Pd (space group Fm-3m) by r²SCAN -> elastic stiffness coefficient c44 57.24 GPa, direction-averaged Drude plasma frequency 7.288 eV, (ρλ)_avg over directions 4.489 10⁻¹⁶ Ω m², Poisson's ratio (Voigt–Reuss–Hill average) 0.406, longitudinal wave velocity of the polycrystalline aggregate 4.450 km s⁻¹, speed of sound (shear waves, polycrystal) 1.772 km s⁻¹; vs measured: C44 = 71.7 GPa (at room temperature, on a single crystal), plasma energy = 6.5 eV (crystalline, Drude fit), Poisson's ratio = 0.393 (polycrystal, 291 K, pure, cast), longitudinal speed of sound = 4540 m/s, or 4.54 km/s (fcc, 293 K), transverse speed of sound = 1900 m/s (fcc)
NaCl-type CaSe by GGA-PBEsol -> bulk modulus B0 52 GPa; vs measured: bulk modulus = 49 GPa (rock-salt)
GeSi3 (space group P3m1), biaxially strained by -1.6% in the (0001) plane by Tersoff (force field) -> strain energy per atom 7.011 meV/atom, average in-plane stress (σxx + σyy)/2 (tensile > 0) -3.465 GPa
VMoC (space group I-4m2) by GGA-PBEsol -> volume 11.6 Å³/atom
ZrWGe2 (space group P-6m2) by GGA-PBEsol -> electronic density of states near the Fermi level (within about 0.2 eV) 0.873 states/eV per atom, ⟨vF⟩ 3.759 10⁵ m/s, direction-averaged Drude plasma frequency 4.568 eV, ħω_p,ab 4.476 eV, intraband plasma energy for polarisation parallel to the c axis 4.747 eV, (ρλ)_avg over directions 10.32 10⁻¹⁶ Ω m²
CdZnS2 (space group P-4m2) by SCAN (remark: doubtful: it includes the strain energy of another functional's geometry) -> formation enthalpy -0.87 eV atom⁻¹
YPb3 (space group Pm-3m) by PET-OMAD-S (machine-learned potential) -> bulk modulus B0 53 GPa
BaHg (space group Pm-3m) by PET-OMAD-S (machine-learned potential) -> volume 34.3 Å³/atom
AgMo (space group P4/nmm) by PET-OMAD-S (machine-learned potential) -> volume 16.2 Å³/atom
TiCu2Al (space group Fm-3m) by GGA-PBEsol -> bulk modulus B0 148 GPa
CsCl-type IrAl by r²SCAN -> ⟨vF⟩ 5.012 10⁵ m/s
RuAl6 (space group R-3) by PET-MAD-S 1.6 (machine-learned potential) -> Voigt–Reuss–Hill shear modulus 81.72 GPa, isotropic Young's modulus in the Voigt–Reuss–Hill (VRH) scheme 199.6 GPa, elastic stiffness coefficient c11 220.3 GPa, elastic stiffness coefficient c12 62.72 GPa, elastic stiffness coefficient c13 75.68 GPa, elastic stiffness coefficient c33 204.9 GPa
spinel CdIn2S4 by GGA-PBEsol -> electron effective mass m* 0.11 m_0; vs measured: electron mass = 0.3 m_e (density-of-states, Seebeck effect)
NiAs-type PdTe, under uniaxial strain of -3.6% in the [0001] direction by GGA-PBEsol -> electronic density of states near the Fermi level (within about 0.2 eV) 0.506 states/eV per atom, ⟨vF⟩ 6.170 10⁵ m/s, direction-averaged Drude plasma frequency 6.354 eV, ħω_p,ab 5.878 eV, intraband plasma energy for polarisation parallel to the c axis 7.213 eV, (ρλ)_avg over directions 9.078 10⁻¹⁶ Ω m²
zinc-blende CdTe (space group F-43m), at 3 GPa by GLLB-SC -> calculated band gap Eg 1.70 eV; vs measured: CdTe (cubic, F-43m) at ambient pressure: band gap = 1.44 eV (direct)
2H-SiC (space group P63mc), +0.8% biaxial strain in the (11-20) plane by PBE0 -> calculated band gap Eg 3.85 eV; vs measured: unstrained SiC (2H, P63mc): band gap = 3.2 eV
NiMo (space group Pm-3m) by GGA-PBE -> volume 13.4 Å³/atom
CaC2-type YC2, under uniaxial strain of -2% in the [001] direction by r²SCAN -> intrinsic resistivity at 300 K 14.1 uOhm cm; vs measured: unstrained YC2 (CaC2 type, I4/mmm): resistivity = 30 μΩ cm (polycrystal, 293 K, hot-pressed, 3-20% porosity)
L10 PdPt (space group P4/mmm) by EAM (force field) -> ΔE_mix vs. Fm-3m Pd and Fm-3m Pt 12.12 meV/atom
bcc K, at a pressure of 6 GPa by PET-OMAD-S (machine-learned potential) -> bulk modulus B0 20 GPa; vs measured: K (Im-3m) at ambient pressure: bulk modulus = 3.2 GPa (experimental value quoted from Kittel's table)
VNbCB (space group P3m1) by GGA-PBEsol -> elastic stiffness coefficient c13 190.7 GPa, elastic stiffness coefficient c33 473.3 GPa, elastic stiffness coefficient c44 226.2 GPa, direction-averaged Drude plasma frequency 5.999 eV, ħω_p,ab 5.857 eV, intraband plasma energy for polarisation parallel to the c axis 6.272 eV
LiCu2Al (space group Fm-3m) by LDA (VWN) -> electronic density of states near the Fermi level (within about 0.2 eV) 0.271 states/eV per atom, ⟨vF⟩ 11.10 10⁵ m/s
MgZn2S2Se (space group I-4m2) by GGA-PBEsol -> calculated band gap Eg 1.93 eV
zinc-blende CdSe (space group F-43m), -1.6% biaxial strain in the (001) plane by HSE06@PBE -> calculated min. direct gap 1.349 eV; vs measured: unstrained CdSe (sphalerite, F-43m): band gap = 1.7 eV (300 K, direct)